Within r2SCAN, trigonal CdZn2BiSb [P-3m1] (-1.5% (0001) biaxial strain, out-of-plane dimension fixed) is found to have a mean distance to the nearest neighbour of 2.788 Å, a shortest distance from Cd to its first shell of neighbours of 3.051 Å and a longest distance from Cd to its first shell of neighbours of 3.104 Å.
MnSO4 [C2/c] was studied in PBEsol (remark: not the ground state), where its mean distance from the Mn site to its 4 nearest neighbours equals 2.082 Å.
Within LAK, Nb3B4 [Immm] is found to have a density of states within about 0.2 eV of the Fermi level of 0.271 states/eV per atom.
Within LDA, monoclinic SiO2 [P2_1] (+1.5% shear deformation between [100] and [010]) is found to have a hole mass (harmonic mean over directions) of 2.241 m_e, an energy relative to the unstrained cell of 0.214 meV/atom and a shear stress of 0.357 GPa.
tetragonal Pd2NiSn [P4/mmm] was studied in PBEsol, where its energy of formation equals -0.40 eV/atom.
1T-PtTe2 (biaxial ε∥ = +2%, (0001) plane) was studied in OFR2, where its calculated band gap equals 0.00 eV. When PtTe2 (layered 1T, P-3m1) is measured, the band gap is 0.5 eV (monolayer, scanning tunneling spectroscopy).
Within HSE06, orthorhombic SnGeCSi5 [P222] (uniaxially strained by +3% along [001]) is found to have a calculated band gap of 0.00 eV.
Within SevenNet-0 (machine-learned potential), rhombohedral ordered CaIn1.5Ga0.5B2O7 [R3] is found to have a lowest optical phonon at the zone centre (negative if imaginary) of -53.35 cm⁻¹.
Within optPBE-vdW, FeB-type MnB [Pnma] (+1.5% uniaxial strain along [010]) is found to have a density of states within about 0.2 eV of the Fermi level of 0.603 states/eV per atom, a spin polarisation near the Fermi level of 29.44 % and a largest spin moment on one atom of 1.814 μB.
orthorhombic PbZn2O3 [Immm] (at the lattice parameters of BaZn2O3) was studied in optB88-vdW, where its bulk modulus equals 100 GPa.
Within r2SCAN, CaSnS3 [Cmcm] is found to have an energy of formation of -1.23 eV/atom.
orthorhombic CrAu5 [Cmmm] was studied in TM, where its density of states within about 0.2 eV of the Fermi level equals 0.408 states/eV per atom, its spin polarisation near the Fermi level equals 3.50 % and its largest spin moment on one atom equals 3.701 μB.
Within PBEsol, orthorhombic YB2C [Pmma] (at the lattice parameters of UB2C) is found to have a density of states within about 0.2 eV of the Fermi level of 0.233 states/eV per atom.
monoclinic Li4Pb2S5O [Cm] was studied in PBEsol (remark: doubtful), where its hole mass (harmonic mean over directions) equals 1.383 m_e.
monoclinic MoTiTe4 [P2/m] was studied in rev-vdW-DF2, where its density of states within about 0.2 eV of the Fermi level equals 0.765 states/eV per atom.
Within PET-OMat-S (machine-learned potential), rhombohedral Fe3Si2 [R-3m] (biaxial ε∥ = -0.75%, (0001) plane) is found to have an energy relative to the unstrained cell of 1.929 meV/atom and a mean in-plane stress, positive in tension of -3.365 GPa.
Within OFR2, Hg2MgTe3 [I4/mmm] is found to have a density of states within about 0.2 eV of the Fermi level of 0.385 states/eV per atom.
Within r2SCAN, tetragonal Co2Al2Cu3 [I4mm] is found to have a calculated band gap of 0.00 eV.
tetragonal LuFeGa5 [P4/mmm] was studied in HSE03, where its density of states within about 0.2 eV of the Fermi level equals 0.313 states/eV per atom.
MnRuCl6 [C2/m] was studied in r2SCAN+rVV10, where its energy of formation equals -1.07 eV/atom.
Within SevenNet-0+D3(BJ) (machine-learned potential), Cs2UO2Cl4 [C2/m] (+0.75% biaxial strain in the (001) plane) is found to have a volume of 29.7 Å³/atom. Experiment gives unstrained Cs2UO2Cl4 (C2/m) a volume of 28.58 Å³/atom (100 K, diffraction).
Within PBEsol, Mg2ScAu2Ga2 [R-3m] is found to have a volume of 18.4 Å³/atom.
Within PBEsol, trigonal Cs2NaMnH6 [P-3m1] (biaxial ε∥ = +1.5%, (0001) plane) is found to have a net moment of 0.20 μB/atom.
Within HSE06+D3, monoclinic C2N4O4S3 [C2/c] is found to have a calculated band gap of 2.80 eV.